First-principles data

According to LDA, cesium lithium rhodium fluoride (Cs₂LiRhF₆) [Fm3̄m] has a lowest optical-branch frequency at the BZ center (negative for an imaginary mode) of 80.76 cm-1. According to LAK, Sn7Pb6Si [R3m] (remark: doubtful: it includes the strain energy of another functional's geometry) has a formation energy per atom of 0.16 eV/atom. According to Stillinger-Weber (force field), ordered Cd₀.₂₅Hg₀.₂₅Zn₀.₅Te [Pm] (biaxial ε_∥ = +1.2%, (001) plane) has a strain energy of 2.149 meV per atom and a mean in-plane normal stress in the tension-positive convention of 0.910 GPa. According to SOGGA, MoPt₅Cu₄ intermetallic [P4/mmm] (remark: doubtful: it includes the strain energy of another functional's geometry) has a formation energy per atom of -0.18 eV/atom. According to LDA, KBiSTe [Cm] (remark: doubtful: a label or description may not fit the structure that was computed) has a computed band gap of 0.20 eV. At the MS1 level, Co₂Pt₄AuCu intermetallic [P4mm] (remark: doubtful: it includes the strain energy of another functional's geometry) shows a formation energy per atom of -0.16 eV/atom. According to r²SCAN+D3(BJ), C₅H₃ClN₂O₂ [P1] (pressure: 4 GPa) has an atomic volume of 9.5 Å³/atom. In experiments on C5H3ClN2O2 (P1) at ambient pressure, the volume is 11.50 Å³/atom (100 K, diffraction). At the HSE level, platinum germanide (PtGe₄) [P3₁21] shows a computed band gap of 0.00 eV. According to MS-B86bl, Co₁₀CuPd intermetallic [Cm] has a DOS near E_F (about ±0.4 eV) of 0.829 states/eV per atom, a spin polarization near E_F of -65.56 % and a largest atomic spin magnetic moment of 1.834 μ_B. At the GGA-PBEsol level, ordered Sr₀.₅Ca₀.₅InAlTe₄ [P422] shows a lowest optical-branch frequency at the BZ center (negative for an imaginary mode) of 45.27 cm-1. At the r²SCAN level, magnesium molybdenum nitride (Mg₃MoN₄) [Pmn2₁] (biaxial ε_∥ = +1.5%, (010) plane) shows a strain energy of 3.402 meV per atom and a mean in-plane normal stress in the tension-positive convention of 2.990 GPa. According to r²SCAN+rVV10, Fe₂S₃N [C2/m] (C2/m configuration, 0% heteroatomic pairs) has a DOS near E_F (about ±0.4 eV) of 0.250 states/eV per atom, a spin polarization near E_F of -66.92 %, a largest atomic spin magnetic moment of 1.642 μ_B and an energy relative to the ordered Pm structure of 35.67 meV per atom. At the r²SCAN level, Mg3HgAu2 [P4/mmm] (on the lattice of Mg3IrAu2) shows a mean nearest-neighbour distance of 2.755 Å and a mean distance between the mercury site and the 8 closest atoms of 2.868 Å. According to HSE06+D3, C₄H₅N₃O₂ [P1] (remark: doubtful) has a CBM effective mass of 2.65 m0. At the OFR2 level, ZrNbW₄Cr₂N₄ [I4mm] (uniaxial [001] strain of -2.4%) shows a DOS near E_F (about ±0.4 eV) of 0.361 states/eV per atom. According to PET-OMat-S (machine-learned potential), Sn₆Si₃C [I4̄m2] (remark: without LO-TO splitting) has a top zone-centre optical mode of 414 cm-1.